Calculated properties

At the r²SCAN+rVV10 level, K₃Bi₂Br₉ in #150 shows an energy of formation of -1.3 eV/atom.

According to r2SCAN, Sr₂FeTaO₆ in #14 has an energy of formation of -2.9 eV/atom.

According to PBE, MnSn(BO₃)₂ in #148 has an energy of formation of -2.0 eV/atom.

According to r²SCAN+rVV10, K₃SiTe₃ in #12 has an energy of formation of -1.0 eV/atom.

According to r²SCAN+rVV10, ZrS₂ in #186 has an energy of formation of -1.8 eV/atom. As measured, ZrS2 (α, P-3m1) has a formation enthalpy of -577.39 kJ/mol, or -1.9948 eV/atom (298 K).

According to r²SCAN+rVV10, tetragonal KSbF₆ in #132 has an energy of formation of -2.8 eV/atom.

According to PBE, PdSb₂ in #205 has an energy of formation of -0.3 eV/atom.

At the r2SCAN level, V₃S in #121 shows an energy of formation of -0.6 eV/atom.

At the r2SCAN level, RbYO₂ in #166 shows an energy of formation of -3.0 eV/atom.

At the r2SCAN level, Y₃Zr₇Si₈ in #1 shows an energy of formation of -0.9 eV/atom.

At the r2SCAN level, TlTa(BO3)2 in R-3c shows an energy of formation of -2.5 eV/atom.

At the r2SCAN level, Y₇Fe₁₄Co₈ in #225 shows an energy of formation of -0.1 eV/atom.

At the HSEsol level, AgBr₂ in #12 shows an energy of formation of -0.3 eV/atom.

According to r²SCAN+rVV10, CsHoS₂ in #166 has an energy of formation of -2.2 eV/atom.

At the PBE0 level, BaZr2F10 in C2/c shows an energy of formation of -4.0 eV/atom.

At the r2SCAN level, K2PH2 in Cm shows an energy of formation of -0.3 eV/atom.

According to HSEsol, AgTaSe₂ in #194 has an energy of formation of -0.6 eV/atom.

At the r²SCAN+U level, Ba₂NiThO₆ in #225 shows an energy of formation of -2.7 eV/atom.

At the r2SCAN level, Pt₇Sb in #225 shows an energy of formation of -0.1 eV/atom.

According to PBE, RbCaGaF₆ in #216 has an energy of formation of -3.1 eV/atom.

At the r²SCAN+rVV10 level, CsKSnI in #121 shows an energy of formation of -1.0 eV/atom.

According to r2SCAN, GaAlV2O8 in C2 has an energy of formation of -2.6 eV/atom.

According to r²SCAN+rVV10, LaCuCl₄ in #88 has an energy of formation of -2.1 eV/atom.

At the r2SCAN level, YGa in I41/amd shows an energy of formation of -0.8 eV/atom. In experiments on YGa (Cmcm), the formation enthalpy is -140 kJ/mol (powder, high-temperature direct synthesis calorimetry).